Computed values

crystal, symmetry, case, functional, remark, E_vac − E_VBM [eV], observed
α-quartz GeO₂, -, "(0001) face, 5.7 Å thick film", RPBE, -, 7.94, -
AlSc₅N₆, "C2/m, monoclinic", "(100) face, 13.2 Å thick film", PBEsol, -, 3.38, -
HfZrSeS3O2, -, "sheet, under -2% of biaxial strain in its plane", PBE, doubtful, 5.01, -
ordered Ga₀.₇₅Al₀.₂₅P₀.₇₅As₀.₂₅, "Cm, monoclinic", "(010) face, 9.8 Å thick film", LDA, -, 5.52, -
zinc-blende ZnS, F-43m, "(110) surface, 5.7 Å film", PBE, -, 5.96, "ionisation energy 7.5 eV ((110) face, photoemission)"
AlY₃O₆, "Cm, monoclinic", "(010) face, 5.2 Å thick film", PBEsol, -, 4.73, -
rutile TiO₂, "P4₂/mnm, tetragonal", "(110) face, 9.9 Å thick film", PBE, -, 7.36, ionisation energy 8.2 eV ((110) face)
cubic diamond (C), -, "(110) face, 5.0-Å-thick slab passivated with hydrogen", LDA, -, 3.84, -
rock-salt RbBr, Fm-3m, "(110) surface, 7.3 Å film", LDA, -, 5.11, -
KO₃Cl phase II, -, "(112̄0) face, 14.3 Å thick film", r²SCAN, -, 6.64, -
Ge5Si, Imm2, "(100) surface, 6.0 Å film, hydrogen-capped", PBE, -, 4.61, -
PbPTe3, -, "As substituting for P in a sheet, 1 in 6", r²SCAN, -, 5.42, -